r2SCAN gives ordered Mg0.25Zn0.75O [Cm] a volume per atom of 12 Å³ per atom. r2SCAN gives BaIn2Te2S2 [Cccm] a volume per atom of 34 Å³ per atom. r2SCAN predicts that D019 Co3Pt has a volume per atom of 12 Å³ per atom. HSE06 predicts that ZnAlSbTe [Pmn2_1] has a volume per atom of 29 Å³ per atom. r2SCAN+rVV10 predicts that CaGe2O3 [Pnma] has a volume per atom of 16 Å³ per atom. r2SCAN predicts that zabuyelite (Li2CO3) [C2/c] has a volume per atom of 10 Å³ per atom. When it is measured, the volume is 9.74 Å³/atom (diffraction). r2SCAN+rVV10 gives CaAg2SiSe4 [I222] a volume per atom of 24 Å³ per atom. r2SCAN gives Pd8InTe2 [C2/m] a volume per atom of 17 Å³ per atom.